TiVMo₂N₄ (space group P3m1, #156), (112̄0) slab, 7.0 Å film by AM05 (remark: doubtful: it includes the strain energy of another functional's geometry) → specific surface energy 2.8 J/m2
Nb₄MoSi₃ (space group C2/c, #15), neutral molybdenum monovacancy, 32-atom cell by GGA-PBEsol → density of states within about 0.4 eV of the Fermi energy 0.610 states/eV per atom
MgCd₃Zn₂O₆ (space group R3, #146), neutral oxygen monovacancy (site 1 of 4), 24-atom cell by HSE → calculated max. energy gap near EF 1.510 eV, calculated HOMO-LUMO gap 1.510 eV
MnAu₅In (space group P4/mmm, #123), neutral indium monovacancy, 28-atom cell, from the pure elements by PET-OMat-S (machine-learned potential) → ΔEf 1.4 eV
LaO2 (space group Immm), Zr substituting for La, 1 in 10 by GGA-PBEsol → net spin magnetic moment per cell 1 μB, highest spin magnetic moment among all atomic sites 0.269 μB
ScAg₃As₂O₇N (space group Cm, #8), close pair by GGA-PBEsol (remark: doubtful: the reference from which the result counts may be unsound) → pair interaction energy (negative = attractive) -0.773 eV
Sc₂S₂BrI (space group Pmm2, #25), tellurium at the bromine position, 1 in 4 by B1WC (remark: doubtful) → calculated max. energy gap near EF 1.253 eV
Ag2ZnSiS4 (space group Pc), Cu substituting for Zn, 1 in 4 by r²SCAN → net spin magnetic moment per cell 1 μB, highest spin magnetic moment among all atomic sites 0.292 μB
Sc₃AlN₂ (space group P6₃/mmc, #194), neutral nitrogen monovacancy, 48-atom cell, from the pure elements by DFT-LDA (remark: doubtful: it includes the strain energy of another functional's geometry) → ΔEf 5.1 eV
V₇Zn (space group R3̄m, #166), aluminum at the zinc position, 1 in 4 by r²SCAN → lattice parameter along the a axis 8.537 Å, length of lattice vector c 10.16 Å, average distance from the impurity site to the 14 nearest atoms 2.783 Å, volumetric strain based on volume per atom 0.370 %
Sc₃CoIn₂ (space group P4/mmm, #123), (110) slab, 6.7 Å film by HSE → calculated energy band gap 0.0 eV
TiRuRhZn (space group F-43m), (110) surface, 8.5 Å film by HSE → density of states within about 0.2 eV of the Fermi energy 0.381 states/eV per atom
digallium pentatelluride (space group I4/m, #87), mercury at the gallium position, 1 in 16 by SCAN+rVV10 (remark: doubtful: it includes the strain energy of another functional's geometry) → substitutional energy 1.2 eV
AgSn (space group I4/m, #87), (100) slab, 10.6 Å film by HSE → calculated energy band gap 0.0 eV
Heusler YAg₂In, (110) slab, 9.7 Å film by MS-PBEl → work function 3.7 eV
tin monosulfide (space group P2₁2₁2₁, #19) by SevenNet-0 (machine-learned potential) → V/N 26 Å3/atom [expt.: SnS (Pnma): volume = 24.31 Å³/atom (diffraction)]
Ti₃MoNi₄Si₄ (space group Pm, #6), neutral titanium monovacancy (site 2 of 3), 24-atom cell, from the pure elements by GGA-PBEsol → ΔEf 3.3 eV
RhPt₅ (space group P4/mmm, #123), copper at the platinum position (site 3 of 3), 1 in 45 by r²SCAN → substitutional energy -0.3 eV
ScFe2Al4 (space group I4/mmm), neutral Sc vacancy, 28-atom cell by r²SCAN → mean outward displacement of first-shell atoms from the defect site -0.372 Å, maximum host-atom displacement 0.372 Å
TiRh₄Zn₂Ga (space group P4/mmm, #123) by HSE → density of states within about 0.4 eV of the Fermi energy 0.187 states/eV per atom
MnIr₃ (space group I4/mmm, #139), neutral iridium-on-manganese antisite defect, 32-atom cell by PBEsol+DMFT → largest paramagnetic-state d-shell local moment at long times 2.604 μB, largest instantaneous d-shell magnetic moment 3.085 μB
CrNi₁₄Cu (space group P4/mmm, #123), neutral nitrogen at an interstitial site, 32-atom cell by r2SCAN+rVV10 → density of states within about 0.4 eV of the Fermi energy 1.114 states/eV per atom, spin polarization near the Fermi level -48.44 %, net spin magnetic moment per cell 21.7 μB, highest spin magnetic moment among all atomic sites 2.554 μB
TaNiGe (space group Pnma, #62), (001) slab, 3.6 Å film by HSE → work function 4.1 eV
Ta₂WGe₆ (space group C222, #21), bismuth at the germanium position (next to 5 Ge, 2 Ta and 3 W), 1 in 24 by r²SCAN → substitutional energy 2.5 eV